| Compound | Space group | System | Method | Result | observed |
|---|---|---|---|---|---|
| F16 K7 Na1 Nb8 O16 | P1, #1 | - | r²SCANh | bandgap calculated with spin–orbit coupling (SOC) 4.32 eV; decomposition energy (negative if stable) 1 meV atom⁻¹ | - |
| LN-type ZnSnO3 | - | temperature: 300, bands: hse06, carriers: electrons, doping: 19 | derived from HSE06 and from r²SCAN's bands fitted to HSE06's (with spin-orbit coupling) | bandgap calculated with spin–orbit coupling (SOC) 3.14 eV | band gap 3.4 eV |
| Ba8 In8 O19 | Cm, #8 | - | hybrid DFT (HSE06) | bandgap calculated with spin–orbit coupling (SOC) 2.51 eV | - |
| orthorhombic CdSnO3 | - | temperature: 300, bands: hse06, carriers: electrons, doping: 19 | derived from HSE06 and from r²SCAN's bands fitted to HSE06's (with spin-orbit coupling) | bandgap calculated with spin–orbit coupling (SOC) 2.57 eV | optical gap 3.0 eV (at an unstated temperature) |
| Ba2 Ge1 O12 Pb2 Ti3 | R3m, #160 | - | r²SCANh | bandgap calculated with spin–orbit coupling (SOC) 3.40 eV; crystallographic density D_x 7.38 g/cc; decomposition energy (negative if stable) 46 meV atom⁻¹ | - |
| Bi2 Ca2 O7 | Imma, #74 | gap: HSE06, wavelength: 430, thickness: 400 | HSE06 (with r²SCAN's spin-orbit coupling added) | bandgap calculated with spin–orbit coupling (SOC) 1.92 eV; calculated offset of the smallest direct gap above the band gap in the presence of spin-orbit interaction 0.00 eV | - |
| O12 Pb4 Ti1 Zr3 | P2_1, #4 | - | hybrid DFT (HSE06) | bandgap calculated with spin–orbit coupling (SOC) 3.44 eV; crystallographic density D_x 7.87 g/cc | - |
| KSrBiTeO6 | P21 | temperature: 300, bands: hse06, carriers: holes, doping: 19 | derived from HSE06 and from r²SCAN's bands fitted to HSE06's (with spin-orbit coupling) | bandgap calculated with spin–orbit coupling (SOC) 2.59 eV | - |
| Al1 Ga2 Li1 Mg6 Te9 | Cm, #8 | - | hybrid DFT (HSE06) | bandgap calculated with spin–orbit coupling (SOC) 0.92 eV | - |
| Be1 Ge1 N2 | Pna2_1, #33 | - | derived from HSE06 and from r²SCAN's bands fitted to HSE06's (with spin-orbit coupling) | bandgap calculated with spin–orbit coupling (SOC) 5.03 eV | Be1 Ge1 N2 (Pmc21): band gap 4.9 eV (powder, diffuse reflectance) |
| Ca1 Ge5 P6 Se18 | Pc, #7 | - | hybrid DFT (HSE06) | bandgap calculated with spin–orbit coupling (SOC) 2.26 eV | - |
| Ba4 O12 Te1 Zr3 | Im-3m, #229 | - | hybrid DFT (HSE06) | bandgap calculated with spin–orbit coupling (SOC) 2.73 eV | - |
| Ca9 I8 O16 Si4 Sn3 | P1, #1 | - | hybrid DFT (HSE06) | bandgap calculated with spin–orbit coupling (SOC) 4.29 eV | - |
| Cd1 Sb2 | I4_122, #98 | temperature: 300, carriers: holes, doping: 19 | DFT (r2SCAN) | bandgap calculated with spin–orbit coupling (SOC) 0.12 eV | - |
| Ge2 Te5 Zn3 | R3m, #160 | - | hybrid DFT (HSE06) | bandgap calculated with spin–orbit coupling (SOC) 1.35 eV | - |
| O11 Sn4 W1 | P2_1/c, #14 | - | hybrid DFT (HSE06) | bandgap calculated with spin–orbit coupling (SOC) 3.65 eV | - |
| Ba1 Li2 Se4 Si1 | I-42m, #121 | temperature: 300, bands: hse06, carriers: holes, doping: 19 | derived from HSE06 and from r²SCAN's bands fitted to HSE06's (with spin-orbit coupling) | bandgap calculated with spin–orbit coupling (SOC) 2.81 eV | band gap 2.47 eV (tetragonal) |
| 2H ε-GaSe | - | gap: HSE06, wavelength: 589, thickness: 500 | HSE06 (with r²SCAN's spin-orbit coupling added) | bandgap calculated with spin–orbit coupling (SOC) 1.83 eV; calculated offset of the smallest direct gap above the band gap in the presence of spin-orbit interaction 0.00 eV | band gap 2.1 eV (layered bulk, photoluminescence) |
| Al5 Ba2 O16 Rb1 Si3 | P1, #1 | - | hybrid DFT (HSE06) | bandgap calculated with spin–orbit coupling (SOC) 6.11 eV | - |
| Ca4 Hf1 O20 Si4 Ti3 | P-1, #2 | - | PBE0 | bandgap calculated with spin–orbit coupling (SOC) 5.53 eV; crystallographic density D_x 4.03 g/cc; decomposition energy (negative if stable) 6 meV atom⁻¹ | - |
| Ga1 In1 O6 Sn1 Zn1 | R3, #146 | temperature: 300, bands: hse06, carriers: electrons, doping: 19 | derived from HSE06 and from r²SCAN's bands fitted to HSE06's (with spin-orbit coupling) | bandgap calculated with spin–orbit coupling (SOC) 3.29 eV | - |
| Bi3 La1 Sr3 | P2_13, #198 | temperature: 600, carriers: electrons, doping: 19 | r²SCAN's bands with HSE06's correction to the gap (with spin-orbit coupling) | bandgap calculated with spin–orbit coupling (SOC) 0.66 eV | - |
| chalcopyrite ZnGeN2 | - | temperature: 300, bands: hse06, carriers: holes, doping: 19 | derived from HSE06 and from r²SCAN's bands fitted to HSE06's (with spin-orbit coupling) | bandgap calculated with spin–orbit coupling (SOC) 3.00 eV | ZnGeN2 (Pna21): band gap 3.3 eV (approximate value) |
| Fe1 Nb1 O4 | C2/m, #12 | - | r²SCAN+U | bandgap calculated with spin–orbit coupling (SOC) 2.71 eV | Fe1 Nb1 O4 (alloy, Pbcn): band gap 2.08 eV (photoelectrochemical spectral response) |